First-principles data

Rh2Pt5 in C2/m, +2% uniaxial strain along [100] by r2SCAN → density of electronic states g(E) within roughly 0.2 eV on either side of the Fermi level 1.792 states/eV per atom, E_strained − E_unstrained 3.367 meV atom⁻¹, uniaxial stress (+ tensile, − compressive) 3.538 GPa
36H-SiC in P3m1, +3% uniaxial strain along [0001] by r2SCAN+D4 → effective mass of electrons 0.55 m0; vs expt.: unstrained SiC (phase not stated): electron mass = 0.6 m_e
Pt2AgCu2 in No. 107 by r2SCAN → mean atomic volume 14.1 Å3/atom
Cr2TeO6 in No. 136, FM ordering by r2SCAN → largest local spin magnetic moment μ_spin 2.854 μB; vs expt.: Cr2TeO6 (P42/mnm): ordered moment = 2.45 μB (for Cr, 4.2 K)
V7Mo2 in No. 12, +2.25% (100) biaxial strain, out-of-plane dimension fixed by r2SCAN → density of electronic states g(E) within roughly 0.2 eV on either side of the Fermi level 1.357 states/eV per atom, E_strained − E_unstrained 19.37 meV atom⁻¹, average in-plane stress (tensile positive) 9.571 GPa
Lu2ScNbO7 in No. 8, constrained to the Lu2AlNbO7 lattice by r2SCAN (remark: doubtful: two programs disagree under PBEsol) → effective mass of electrons 2.87 m0
HfZrSnS3Se3 in No. 8 by r2SCAN+D3(BJ) → mean atomic volume 24.3 Å3/atom
cotunnite hafnium oxide in No. 62, +3% (001) biaxial strain, out-of-plane dimension fixed by GLLB-SC → direction-averaged hole mass mh (harmonic mean) 1.255 m0
C10H20MgO12 in P-1, at 1.5 GPa by rVV10 → min. optical phonon freq. at Γ (imag. as negative) 66.03 cm-1
Sn3ZrS4Se4 in No. 10 by r2SCAN+D3(BJ) → calculated direct gap Eg,dir 0.990 eV
WPd in No. 129 by PET-MAD-S 1.6 (machine-learned potential) → mean atomic volume 15.4 Å3/atom
La4PtSe3 in No. 65 by r2SCAN → calculated E_gap 0.00 eV
C6H6 in Pbca, +1.5% biaxial strain in the (010) plane by r2SCAN+D3(BJ) → mean atomic volume 9.4 Å3/atom; vs expt.: unstrained C6H6 (Pbca): volume = 10.30 Å³/atom (150 K, diffraction)
Ag8Ge in No. 139 by HSE12 → density of electronic states g(E) within roughly 0.2 eV on either side of the Fermi level 0.193 states/eV per atom
Pt3Ir2CuAl6 in No. 65, constrained to the Pt3Ni2CuAl6 lattice by PBEsol → density of electronic states g(E) within roughly 0.4 eV on either side of the Fermi level 0.304 states/eV per atom
MgAl2SnO6 in No. 164, under 6 GPa by rev-vdW-DF2 → mean atomic volume 10.6 Å3/atom